Simulation summary

Hf₃ZrB₂S₂ (P3m1) | r²SCAN | ρ(300 K): 24.7 micro-ohm cm
CaZn₂Al (R3̄m) | r²SCAN | ρ(300 K): 20.4 micro-ohm cm
WMoRu₅Ag (Amm2) | r²SCAN | ρ(300 K): 31.0 micro-ohm cm
MgSc2Cd (Fm-3m) | r²SCAN | ρ(300 K): 34.9 micro-ohm cm
Hf₂Ti₂CN₃ (P4mm) | GGA-PBEsol | ρ(300 K): 24.7 micro-ohm cm
MoPt (P4/nmm) | GGA-PBEsol | ρ(300 K): 10.4 micro-ohm cm
Pt₃Pd₅ (R3̄m) | GGA-PBEsol | ρ(300 K): 9.5 micro-ohm cm
ZnV₄GaC₂ (P6̄m2), constrained to the MgV₄GaC₂ lattice | GGA-PBEsol | ρ(300 K): 41.8 micro-ohm cm
Ti3ZrC2As2 (P3m1), on the lattice of Ti3TaC2As2 | GGA-PBEsol | ρ(300 K): 34.6 micro-ohm cm
CoNiCuAl₃ (P3m1) | GGA-PBEsol | ρ(300 K): 8.9 micro-ohm cm
RhRu2Al3 (P4/mmm) | GGA-PBEsol | ρ(300 K): 8.9 micro-ohm cm
HfTiZnCu (P4mm), constrained to the HfTiAuCu lattice | GGA-PBEsol | ρ(300 K): 25.4 micro-ohm cm
Mg₂AlSi (Amm2), constrained to the Mg₂GaSi lattice | GGA-PBEsol | ρ(300 K): 13.6 micro-ohm cm
YRhP (P6̄2m) | r²SCAN | ρ(300 K): 175.1 micro-ohm cm
NiCu2Al4 (I4/mmm) | r²SCAN | ρ(300 K): 6.1 micro-ohm cm
ZrNb₃C₂N₂ (P3m1), constrained to the TaNb₃C₂N₂ lattice | r²SCAN | ρ(300 K): 72.0 micro-ohm cm
nickel monoboride (I4₁/amd) | r²SCAN | ρ(300 K): 32.5 micro-ohm cm [experimental value: NiB (Cmcm): resistivity 50 μΩ cm (295 K)]
MgTa₂C (R3m) | r²SCAN | ρ(300 K): 37.7 micro-ohm cm
Ti₃MoC₂As₂ (P3m1) | GGA-PBEsol (remark: doubtful) | ρ(300 K): 35.9 micro-ohm cm
PdTeSe (P3m1) | r²SCAN | ρ(300 K): 26.4 micro-ohm cm
NbNi₄ (I4/m) | GGA-PBEsol | ρ(300 K): 42.3 micro-ohm cm
HfTa₂Ti₃N₆ (P6̄m2) | GGA-PBEsol | ρ(300 K): 45.7 micro-ohm cm
PtSnSb (Pmn2₁) | r²SCAN | ρ(300 K): 18.5 micro-ohm cm
Au₅SiSb (P4/mmm) | GGA-PBEsol | ρ(300 K): 20.0 micro-ohm cm
Y₃N₂ (P3̄m1) | GGA-PBEsol | ρ(300 K): 22.3 micro-ohm cm
SrCu₂P (I4̄m2) | r²SCAN | ρ(300 K): 65.5 micro-ohm cm
YTaB4 (P6/mmm) | GGA-PBEsol | ρ(300 K): 7.6 micro-ohm cm
Zr2WMo (P4mm) | GGA-PBEsol | ρ(300 K): 20.8 micro-ohm cm
W2Si (I4/mcm) | GGA-PBEsol | ρ(300 K): 22.4 micro-ohm cm
InZn₄Al₂ (C2/m) | GGA-PBEsol | ρ(300 K): 11.1 micro-ohm cm
YScPt₄Al₂ (P6̄m2) | r²SCAN | ρ(300 K): 18.8 micro-ohm cm
AuZn (P2₁3) | r²SCAN | ρ(300 K): 12.2 micro-ohm cm [experimental value: AuZn (Pm-3m): resistivity 7.9 μΩ cm (298 K)]